DFT results

Compound; Symmetry; Case; measured; Functional; Remark; Result
monoclinic Ga2O3; -; (100) face, 17.9 Å film; electron affinity 4 eV (single crystal, (100) face, photoemission spectroscopy); PBE0@PBE; -; CBM depth below vacuum 4.0 eV
trigonal CuAu2; P-3m1; N(i)^0 center, 27-atom cell; -; DFT-PBEsol; doubtful; electronic density of states near the Fermi level (within about 0.4 eV) 0.364 states/eV per atom
In2PAs; P3m1; (11-20) surface, 6.4 Å film; -; DFT-PBE; -; computed band-gap energy 1.2 eV
monoclinic YLaO3; P21/m; (010) face, 7.5 Å film; -; rSCAN; -; CBM depth below vacuum 1.1 eV
rhombohedral AuPd; R-3m; under -0.5% of biaxial strain in the (0001) plane ({111} on the underlying cubic axes); -; DFT-PBEsol; -; "unit cell dimension a 2.818 angstrom; lattice parameter c 13.72 angstrom"
MgZnO2; Pmma; In substituting for Zn, 1 in 8; -; PBE+D3(BJ); -; "unit cell dimension a 4.368 angstrom; cell length b 3.525 angstrom; lattice parameter c 6.060 angstrom; mean dopant–neighbour distance over the 5 closest atoms 2.155 angstrom; volumetric strain based on volume per atom 3.168 %"
orthorhombic CuNaSe; Cmme; Vac(Na)^0 center, under +0.8% of biaxial strain in the (110) plane, 24-atom cell, from the pure elements; -; DFT-PBE; -; formation energy E_f 1.3 eV
trigonal Ga4TeSe2S; P3m1; Ga(i)^0 center, 32-atom cell, from the pure elements; -; PBE+D3(BJ); doubtful; formation energy E_f 1.2 eV